* orthorhombic Sr4CdSi7 (strontium cadmium silicide) [Fmm2]: r²SCAN bulk modulus B 56 GPa
* Sr5La2Bi2MgAlO9 [Cmmm]: r²SCAN difference in reflectivity between polarization directions at a wavelength of 633 nm 31 points, imaginary part of the interband dielectric function averaged over 800–2500 nm 0.8, average C_abs/V of a small sphere in water (λ = 700–1350 nm) 33.6 μm² per μm³, average C_abs/V of a small sphere in water (λ = 400–700 nm) 4.2 μm² per μm³
* orthorhombic Fe2Ga3N5 (iron gallium nitride) [Cmc21], temperature: 300: Boltzmann equation in r2SCAN (remark: without scattering by spins) Tr(κ_L)/3 (r2SCAN, T = 300 K) 84.8 W/m·K, minimum over directions of the lattice thermal conductivity κ_l at 300 K from r2SCAN Boltzmann transport 57.20 W/m·K, κ_L anisotropy (max/min) at 300 K from the r²SCAN phonon BTE 1.73
* tetragonal LaRhAs (lanthanum rhodium arsenide) [I41md]: r²SCAN volume 22.0 Å3/atom [lab value: volume = 21.84 Å³/atom (diffraction)]
* monoclinic InSiSe3 [C2/m]: HSE06 calculated band gap 1.82 eV
* rhombohedral Pt4PbGe6P6 [R-3]: PBEsol magnetic moment 0.00 μB per atom
* sulvanite-type Cu3TaS4: r²SCAN rigidity modulus 27 GPa, tensile modulus 67 GPa
* cubic PbW4O12 (lead tungsten oxide) [Im-3m]: r²SCAN lowest principal value of ρ_e-ph at 300 K from the r2SCAN functional 14.62 micro-ohm cm